Simulation summary

DFT-r2SCAN predicts that a neutral C vacancy (site 2 of 6) in TiSiC2 [P3m1] (36-atom cell) has a mean outward relaxation of the nearest neighbours around the defect of -0.023 Å and a largest atomic shift in the host crystal of 0.075 Å.
DFT-PBEsol gives trigonal cesium antimony bromide [P-3m1] a theoretical maximum gap around the Fermi energy of 2.009 eV and a theoretical gap between the highest occupied and lowest unoccupied levels of 2.009 eV. As measured, it has an optical gap of 2.3 eV (powder).
rev-vdW-DF2 predicts that NbSnS<sub>2</sub>Se<sub>2</sub> [Pm] has an electronic density of states near the Fermi level (within about 0.2 eV) of 0.401 states/eV per atom.
HSE06@PBE gives HZO (HfZrO<sub>4</sub>) [Pmmn] a theoretical band gap of 6.24 eV.
DFT-PBEsol predicts that AuCuSn<sub>2</sub> [P-3m1] has a formation energy of -0.16 eV per atom.
DFT-PBEsol predicts that In<sub>2</sub>TeS [Pmn2<sub>1</sub>] has a directionally averaged hole effective mass (harmonic mean) of 0.662 m_0.
PBE+D3(BJ) predicts that a 2D form of CdI2-type hafnium diselenide (2 layers) has a theoretical band gap of 0.42 eV. When HfSe2 (P-3m1) is measured, the band gap is 1.13 eV (n-type).
DFT-PBE gives the (001) surface of TiAu<sub>2</sub> [I4/mmm] (16.9 Å film) a net magnetization of 0.20 μB per atom.
DFT (LDA) gives the (001) surface of rubidium fluoride (RbF) [Fm-3m] (10.9 Å film) a valence band maximum below the vacuum level of 6.06 eV.
SevenNet-0 (machine-learned potential) predicts that TiVGe4 [F222] has a bulk modulus K of 127 GPa.
DFT-PBE gives a neutral Li<sub>i</sub> center in TiPN<sub>3</sub> [Amm2] (30-atom cell) a theoretical maximum gap around the Fermi energy of 0.703 eV and a theoretical gap between the highest occupied and lowest unoccupied levels of 0.000 eV.
DFT-r2SCAN predicts that Hf<sub>4</sub>Ti<sub>2</sub>C<sub>3</sub>N<sub>3</sub> [C2/m] (remark: doubtful: it includes the strain energy of another functional's geometry) has a formation energy of -1.58 eV per atom.
WC gives the (010) surface of TiPtNiAl3 [Amm2] (3.9 Å film) a work function φ of 4.04 eV.
DFT (LDA) gives the (010) surface of Ag<sub>3</sub>Zn [C2/m] (5.7 Å film) an electronic density of states near the Fermi level (within about 0.2 eV) of 0.312 states/eV per atom.
PW91 predicts that the (100) surface of In<sub>4</sub>GaSb<sub>5</sub> [Imm2] (9.1 Å film) has a valence band maximum below the vacuum level of 4.47 eV.
DFT-PBEsol gives the (101) surface of SrBaH<sub>4</sub> [P4/mmm] (10.6 Å film) a valence band maximum below the vacuum level of 4.06 eV.